When triclinic silver copper oxide (Ag3Cu4O8) [P-1, triclinic] is calculated with r²SCAN, the formation energy is -0.46 eV/atom.
When Ni2MnGa [I4/mmm] is calculated with GGA-PBEsol, the formation energy is -0.27 eV/atom. Experiment gives Ni2MnGa (Fm-3m) a formation enthalpy of -119.2 kJ/mol (298 K, direct reaction calorimetry).
When Mg2Ta3Be12C10 [P4/mmm] is calculated with GGA-PBEsol, the formation energy is -0.25 eV/atom.
We ran r2SCAN+U on monoclinic rubidium bismuth copper fluoride (Rb2BiCu3F11) [Cm, monoclinic] and found that its formation energy is -2.31 eV/atom.
We ran r²SCAN on Cu2Zn3O4 [P-3m1] and found that its formation energy is -1.10 eV/atom.
When triclinic Ir3BSb [P1, triclinic] is calculated with r2SCAN+rVV10, the formation energy is -0.14 eV/atom.
When trigonal bismuth manganese oxide (Bi2MnO6) [P312, trigonal] is calculated with r²SCAN, the formation energy is -1.38 eV/atom.
When Re4Ge3 [I-43d] is calculated with r²SCAN, the formation energy is 0.56 eV/atom.
When tetragonal tantalum nitride (Ta3N4) [I-4m2, tetragonal] is calculated with r²SCAN, the formation energy is -1.26 eV/atom.
We ran r²SCAN on orthorhombic Ba-Pt-In compound BaPt5In2 [Amm2, orthorhombic] and found that its formation energy is -0.64 eV/atom.
When orthorhombic Ca2Si is calculated with r2SCAN+rVV10, the formation energy is -0.56 eV/atom. Experimentally, it has a formation enthalpy of -168 kJ/mol, or -0.5804 eV/atom (powder, 298 K, Knudsen effusion mass spectrometry and microbalance).
We ran r2SCAN+U on tetragonal SrTmCuFeO5 [P4mm, tetragonal] and found that its formation energy is -2.52 eV/atom.
When triclinic yttrium zirconium silicide (Y4ZrSi) [P-1, triclinic] is calculated with r²SCAN, the formation energy is -0.29 eV/atom.
When ZrGaSi2 [Pmma] is calculated with r²SCAN, the formation energy is -0.46 eV/atom.
When orthorhombic La-Ni-Al compound LaNi2Al5 [Immm, orthorhombic] is calculated with r²SCAN, the formation energy is -0.64 eV/atom.
We ran r2SCAN+rVV10 on rhombohedral ScNbOSe2 [R-3m, rhombohedral] and found that its formation energy is -2.10 eV/atom.
We ran HSEsol on orthorhombic potassium aluminum germanide (KAlGe) [Pnma, orthorhombic] and found that its formation energy is -0.15 eV/atom.
When tetragonal lanthanum niobium oxide (La2NbO5) [P4_2/m, tetragonal] is calculated with r²SCAN, the formation energy is -3.42 eV/atom.
We ran r2SCAN+rVV10 on rock salt AgBr [Fm-3m, cubic] and found that its formation energy is -0.44 eV/atom. Experimentally, it has a formation enthalpy of -100 kJ/mol, or -0.518 eV/atom (298 K).
We ran r2SCAN+rVV10 on tetragonal Cu3SF [I-4, tetragonal] and found that its formation energy is -0.60 eV/atom.
We ran r²SCAN on rhombohedral Ca-Th-Sc compound CaTh2Sc [R-3m, rhombohedral] and found that its formation energy is 0.14 eV/atom.
When orthorhombic GaTi4SbO12 [P2_12_12, orthorhombic] is calculated with r2SCANh, the formation energy is -2.83 eV/atom.
When rhombohedral Al3Si4Sb3 [R-3m, rhombohedral] is calculated with r2SCAN+rVV10, the formation energy is 0.22 eV/atom.
When monoclinic chromium hafnium nitride (CrHf3N5) [Cm, monoclinic] is calculated with r²SCAN, the formation energy is -1.62 eV/atom.